Task: estimate the Tersoff (force field) result for SiGe in C2/c (at 1 GPa).
Answer: V/N 21.0 Å³ per atom

Experiment gives unstrained K2Sn2O3 (R-3m) a volume of 21.28 Å³/atom (diffraction).
Q: What does WC give for cubic K2Sn2O3 (+0.8% (111) biaxial strain)?
A: The V/N is 20.6 Å³ per atom.

Task: estimate the PBE result for Co2ZnO3 in C2/m (moments aligned ferromagnetically).
Answer: V/N 9.8 Å³ per atom

Task: estimate the PBE result for PbBi in C2/m (+0.8% biaxial strain in the (001) plane).
Answer: V/N 35.0 Å³ per atom